Simulation summary

Crystal	Space group	Case	Functional	Remark	Result	lab value
MgP2	P43212	-	r2SCAN+D4	-	calculated widest gap near the Fermi level 1.673 eV; calculated gap between filled and empty levels 1.673 eV	-
Au4Ga2Y3 (0 1 0)	C2/m	6.8 Å thick	PBEsol	-	surface energy 1.46 J/m²	-
Ge2PbSnTi4	P2/m	-	HSE06	-	volume 19.4 Å³ per atom	-
InN8Sc5Y2	P4/mmm	V_Sc⁰ (site 1 of 2), calculated in a cell of 32 atoms	HSE06	doubtful: the moment doesn't fit the electron count, so bands are partly filled on this k-mesh	calculated widest gap near the Fermi level 0.802 eV; calculated gap between filled and empty levels 0.000 eV; net spin moment of the cell 1.75 μB; largest spin moment on one atom 0.276 μB	-
Al3Co2Zn	P4/mmm	-	N12	-	magnetic moment 0.10 μB per atom	-
As2Ni4Sb2Zr3	Fmm2	-	r2SCAN	-	lattice constant a 8.479 Å; lattice constant b 8.479 Å; lattice constant c 11.49 Å	-
BaCl2O6	Fdd2	Se_Cl, substituted fraction x = 1/8	HSE06	-	calculated widest gap near the Fermi level 4.846 eV; calculated gap between filled and empty levels 2.338 eV; net spin moment of the cell 1 μB; largest spin moment on one atom 0.219 μB	-
CuFePt	Imm2	-	r2SCAN+rVV10	-	density of states within about 0.4 eV of the Fermi level 0.491 states/eV per atom; spin polarisation near the Fermi level -43.93 %; largest spin moment on one atom 3.276 μB	-
InO8ScW2	P-3m1	-	HSE06	-	formation energy -2.33 eV per atom	-
Se2TeZn3 (10-10)	P63mc	10.6 Å thick	LDA	doubtful: it includes the strain energy of another functional's geometry	surface energy 0.44 J/m²	-
Co3Si2Zr	P6/mmm	C_i⁰, 36-atom cell, μ_i = μ_i(pure element)	LDA	doubtful: it includes the strain energy of another functional's geometry	formation energy 1.14 eV	-
L21 AlCu2Mn	-	-	PBEsol	-	density of states within about 0.4 eV of the Fermi level 0.380 states/eV per atom; spin polarisation near the Fermi level -11.03 %; largest spin moment on one atom 3.357 μB	ordered moment = 3.7 μB (for Mn, 77 K, neutron diffraction)
Ba4GaO8Ta	Cmmm	Rb_Ba (site 1 of 2), x_Rb = 12.5%	r2SCAN	-	net spin moment of the cell 1 μB; largest spin moment on one atom 0.235 μB	-
La4Pd2Sn5	C2/m	(110) surface, 12.9 Å film	r2SCAN+SOC	doubtful: it includes the strain energy of another functional's geometry	surface energy 1.10 J/m²	-
RhRu3Si4Y2	P-4m2	-	PBEsol	-	density of states within about 0.4 eV of the Fermi level 0.446 states/eV per atom	-
MnNa2O6Te	R3	Se_O (3-fold site), substituted fraction x = 1/24	HSE06	-	substitution energy 3.34 eV	-
MoS2Se2Ta	P3m1	Mo_i⁰, calculated in a cell of 36 atoms	r2SCAN+rVV10	doubtful: the cells may differ in a second way, such as a distortion that only some of them made, so their differences needn't come from the stated change	density of states within about 0.4 eV of the Fermi level 0.402 states/eV per atom	-
Ba2Ge4IrPt3	P-4m2	-	optB88-vdW	-	density of states within about 0.4 eV of the Fermi level 0.555 states/eV per atom	-
Cu2Ga7Sr3 (1 0 0)	C2/m	13.7 Å thick	r2SCAN	doubtful	surface energy 0.74 J/m²	-
Cu3AsSe4	I-42m	Sc substituting for Cu (site 1 of 2), 1 in 12	HSE06	doubtful: it includes the strain energy of another functional's geometry	substitution energy -2.30 eV	-
Ba3Mn2CoO9	R3m	neutral O vacancy (site 2 of 3), 30-atom cell, from the pure elements	r2SCAN	-	formation energy 2.19 eV	-
Pd2Sb	Cc	-	BEEF-vdW	-	density of states within about 0.4 eV of the Fermi level 0.310 states/eV per atom	-
In2SeTe	P-3m1	nanosheet, number of layers: 1	PBEsol+D3(BJ)	-	calculated band gap 1.13 eV	-
Se4SnTi	P-3m1	Ta_Ti, substituted fraction x = 1/6	LDA	-	calculated gap between filled and empty levels 0.000 eV	-